DFT results

We ran DFT-LDA on neutral Sb_In (site 3 of 3) in ordered InAs₀.₄Sb₀.₆ (No. 12) (30-atom supercell, referenced to the pure elements) (remark: doubtful: it includes the strain energy of another functional's geometry) and found that its ΔEf is 0.16 eV.

We ran optB88-vdW on Mg substituting for Ti in Ti2PdAl8 (P4/mmm) (1 in 8) and found that its density of states N(E) averaged over approximately EF ± 0.4 eV is 0.458 states/eV per atom.

When cubic barium stannate (No. 221) is calculated with rigid-ion Morse (force field), the volume is 14.0 A^3/atom. Experiment gives it a volume of 13.87 Å³/atom (diffraction).

We ran HSE on ZrPd₃ (No. 139) (remark: doubtful: it includes the strain energy of another functional's geometry) and found that its formation enthalpy is -0.95 eV/atom. Experimentally, ZrPd3 (P63/mmc) has a formation enthalpy of -337.6 kJ/mol (powder, direct synthesis calorimetry).